First-principles data

Q: What does GFN1-xTB (tight binding) give for BiTe [P63/mmc] (started as NiAs type)?
A: The average volume per atom is 29.4 A^3/atom.
When BiTe (P-3m1) is measured, the volume is 33.94 Å³/atom (diffraction).

Task: estimate the RPBE+D3 result for AlBNP [#187] (+3% [11-20] uniaxial strain).
Answer: theoretical minimum vertical band gap 0.549 eV

Q: What does LAK give for inverse spinel Mg2SnO4 [Imma] (+1.5% shear strain between [010] and [001])?
A: The theoretical bandgap energy is 3.35 eV.

Q: What does optB88-vdW give for WNbSi2 [#71] (remark: doubtful: it includes the strain energy of another functional's geometry)?
A: The ΔE_f is 0.05 eV/atom.

Q: What does r2SCAN+D3(BJ) give for NaBiS2 [#166] (-1.6% equibiaxial strain in (0001))?
A: The electron effective mass is 0.27 m_0.

Q: What does DFT-PBEsol give for Hf2NbCN2 [#107] (same cell size and shape as Hf2ZrCN2)?
A: The average nearest-neighbor distance ⟨d_NN⟩ is 2.243 Å and the mean bond length between the Nb site and its 6 nearest neighbours is 2.276 Å.

Task: estimate the DFT (r2SCAN) result for SrAl2B2O7 [#155].
Answer: ΔE_f -3.11 eV/atom

Task: estimate the DFT (LDA) result for Sn2OF2 [#12] (+1% equibiaxial strain in (001)).
Answer: average volume per atom 17.1 A^3/atom
As measured, unstrained Sn2OF2 (C2/m) has a volume of 18.87 Å³/atom (diffraction).